| Crystal | Symmetry | System | Functional | Remark | Result | measured |
|---|---|---|---|---|---|---|
| monoclinic ordered Ge<sub>0.5</sub>Si<sub>2.5</sub>N<sub>4</sub> | Pm, No. 6 | -2.4% biaxial strain parallel to (001) | HSE06@PBE | - | calculated smallest direct gap 5.707 eV | - |
| Li2PdAl | F-43m | - | DFT-PBE | - | density of states within about 0.2 eV of the Fermi level 0.364 states/eV per atom; mean Fermi velocity 8.575 10⁵ m/s | - |
| monoclinic AuSbMo<sub>2</sub>O<sub>8</sub> | P2, No. 3 | - | MACE-MPA-0 (machine-learned potential) | - | volume 13.9 Å³ per atom | - |
| alpha-quartz silicon dioxide | - | -1% biaxial strain parallel to (0001) | DFT-PBE | - | volume 13.2 Å³ per atom | unstrained SiO2 (P3121): volume 12.58 Å³/atom (diffraction) |
| orthorhombic CaPbHf<sub>2</sub>O<sub>6</sub> | Pmm2, No. 25 | - | HSE06@PBE | - | calculated smallest direct gap 4.709 eV | - |
| monoclinic ordered InGa<sub>0.5</sub>Al<sub>0.5</sub>O<sub>3</sub> | Cm, No. 8 | - | DFT-PBE | doubtful: it includes the strain energy of another functional's geometry | energy of formation -1.82 eV per atom | - |
| orthorhombic CdHg<sub>2</sub>Se<sub>3</sub> | Imm2, No. 44 | - | RPBE | - | volume 31.0 Å³ per atom | - |
| monoclinic HfWO<sub>5</sub> | Pm, No. 6 | - | DFT-r2SCAN | - | calculated smallest direct gap 1.324 eV | - |
| tetragonal Ca<sub>2</sub>Fe<sub>2</sub>OS<sub>2</sub>F<sub>2</sub> | I4/mmm, No. 139 | - | DFT-PBEsol | - | density of states within about 0.2 eV of the Fermi level 0.506 states/eV per atom; spin polarisation near the Fermi level -33.89 %; largest spin moment on one atom 2.733 μB | - |
| Pb2ZrTiO6 | Pmm2 | +1% biaxial strain in the (001) plane | DFT-r2SCAN | - | volume 13.9 Å³ per atom | - |
| Au3Cu | Pm-3m | +0.5% biaxial strain in the (001) plane | PET-OMat-S (machine-learned potential) | - | volume 16.5 Å³ per atom | unstrained Au3Cu (Pm-3m): volume 15.76 Å³/atom (diffraction) |
| rhombohedral ordered Si<sub>0.75</sub>Ge<sub>0.25</sub>O<sub>2</sub> | R-3, No. 148 | +1.5% biaxial strain parallel to (0001) | rev-vdW-DF2 | - | calculated smallest direct gap 2.332 eV | - |
| cubic germanium monoselenide | - | - | DFT-PBEsol | - | volume 21.4 Å³ per atom | GeSe (Pnma): volume 22.57 Å³/atom (diffraction) |
| tetragonal ordered AlP<sub>0.25</sub>Sb<sub>0.25</sub>As<sub>0.5</sub> | I-4, No. 82 | - | GFN1-xTB (tight binding) | - | volume 22.3 Å³ per atom | - |
| orthorhombic TiTaMo<sub>2</sub> | Imm2, No. 44 | (100) in-plane biaxial strain of +3%, no out-of-plane cell relaxation | EAM (force field) | - | energy relative to the unstrained cell 36.27 meV/atom; mean in-plane stress, positive in tension 10.94 GPa | - |
| trigonal ordered In<sub>0.5</sub>Ga<sub>0.5</sub>N | P3m1, No. 156 | - | HSE06@PBE | - | calculated smallest direct gap 1.258 eV | In0.5Ga0.5N (alloy, wurtzite, P63mc): band gap 1.75 eV (film, 295 K, optical absorption) |
| monoclinic ordered Si<sub>0.5</sub>Ge<sub>0.5</sub> | C2/m, No. 12 | (100) in-plane biaxial strain of +1.5%, no out-of-plane cell relaxation | GFN1-xTB (tight binding) | - | hole mass (harmonic mean over directions) 0.153 m_e; energy relative to the unstrained cell 5.694 meV/atom; mean in-plane stress, positive in tension 2.518 GPa | - |
| orthorhombic ordered Hf<sub>0.5</sub>Ti<sub>0.5</sub>SiO<sub>4</sub> | Pmmm, No. 47 | -3% biaxial strain parallel to (010) | PET-OMAD-S+D3(BJ) (machine-learned potential) | - | volume 9.1 Å³ per atom | - |
| Zr4PtZn | C2/m | +1% biaxial strain in the (001) plane | PW91 | - | volume 20.4 Å³ per atom | - |
| orthorhombic ordered ZnSe<sub>0.5</sub>Te<sub>0.25</sub>S<sub>0.25</sub> | Pmm2, No. 25 | - | DFT-PBEsol | - | volume 22.8 Å³ per atom | - |
| TaVN2 | P-6 | +1.5% uniaxial strain along [1-100] | DFT-r2SCAN | - | density of states within about 0.4 eV of the Fermi level 0.277 states/eV per atom; energy relative to the unstrained cell 2.943 meV/atom; uniaxial stress, positive in tension 6.067 GPa | - |
| trigonal TiSn<sub>2</sub>SSe<sub>5</sub> | P3m1, No. 156 | ε_[11-20] = +1.5%, uniaxial | r2SCAN+D3(BJ) | - | lattice constant a 3.721 Å; lattice constant c 18.24 Å; density 5.362 g/cm³; longest distance from Se to its first shell of neighbours 2.695 Å; mean transverse strain -0.393 % | - |
| CdMgCl4 | C2/m | - | PBE+D3(BJ) | - | volume 23.7 Å³ per atom | - |
| trigonal AlBN<sub>2</sub> | P3m1, No. 156 | - | AM05 | without LO-TO splitting | top optical phonon 1021 cm⁻¹ | - |